Simulation summary

At the GW (G₀W₀@r²SCAN) level, ordered Ga$_{0.25}$Al$_{0.75}$N (P$\bar{4}$m2) shows a computed smallest direct gap of 4.886 eV. In experiments on Ga0.25Al0.75N (alloy, wurtzite, P63mc), the band gap is 5.25 eV (film, 300 K, deep-UV photoluminescence).
According to DD-r²SCANH, Rb$_2$YScSe$_4$ (P2/m) (+2.4% [001] uniaxial strain, lateral dimensions fixed) has a computed smallest direct gap of 3.131 eV.
According to TPSSh, Ca$_2$SnSe$_2$S (Imm2) (+2.25% biaxial strain in (001), no Poisson relaxation) has a computed smallest direct gap of 1.948 eV.
According to hybrid DFT (HSE06), ordered In$_{0.2}$Al$_{0.8}$As$_{0.2}$Sb$_{0.8}$ (R3m) (lattice parameters set to GaAl$_4$AsSb$_4$ values) has a computed smallest direct gap of 1.276 eV.
According to hybrid DFT (HSE06), Ag$_2$CdZrS$_4$ (I$\bar{4}$2m) has a computed smallest direct gap of 2.565 eV and a hole mass (harmonic mean over directions) of 1.386 m_e.
According to r²SCANh, ZnIn$_2$SnN$_4$ (I$\bar{4}$) (sheared by +2.25% between the [100] and [001] axes) has a computed smallest direct gap of 0.668 eV.
According to DD-RSH-CAM, BaC$_2$N$_2$Se$_2$ (C2/c) has a computed smallest direct gap of 6.020 eV.
At the DD-RSH-CAM+SOC level, Lu$_2$O$_2$Te (P$\bar{3}$m1) ((10$\bar{1}$0) in-plane biaxial strain of -1%) shows a computed smallest direct gap of 1.210 eV.
At the hybrid DFT (HSE06) level, ZnSnN2 (I-42d) (on the lattice of ZnTiN2) shows a computed smallest direct gap of 1.567 eV.
At the hybrid DFT (HSE06) level, MgZn$_2$In$_2$Se$_6$ (P1) ((100) in-plane biaxial strain of +1%) shows a computed smallest direct gap of 1.930 eV, an energy relative to the unstrained cell of 1.137 meV/atom and a mean in-plane stress, positive in tension of 0.669 GPa.
At the hybrid DFT (HSE06) level, Ga2Al3As5 (Cm) (-1.6% uniaxial strain along [100]) shows a computed smallest direct gap of 2.124 eV, an energy relative to the unstrained cell of 2.474 meV/atom and a uniaxial stress, positive in tension of -2.161 GPa.
According to DFT (r2SCAN), In$_6$PSb$_5$ (C222) (at 0.5 GPa) (remark: doubtful: the gap is so narrow that the bands may be crossed or inverted) has a computed smallest direct gap of 0.135 eV.
According to hybrid DFT (HSE06), GaAl2NP2 (P3m1) (+1% biaxial strain in the (0001) plane, other dimensions held) has a computed smallest direct gap of 0.877 eV, an energy relative to the unstrained cell of 1.857 meV/atom and a mean in-plane stress, positive in tension of 2.442 GPa.
At the DFT (PBEsol) level, ordered Ga$_{0.8}$Al$_{0.2}$Sb (I$\bar{4}$m2) shows a computed smallest direct gap of 0.223 eV. Experiment gives Ga0.8Al0.2Sb (alloy, F-43m) a band gap of 0.94 eV (300 K, cast ingot, p-type 8.6e17 to 2.8e18 cm-3, optical).
At the mTASK level, RbInO$_2$ (R3m) (lattice parameters set to KInO$_2$ values) shows a computed smallest direct gap of 4.537 eV.
At the DFT (PBEsol) level, ordered Sn$_{0.5}$Ge$_{0.5}$O$_2$ (P2/c) shows a computed smallest direct gap of 1.571 eV.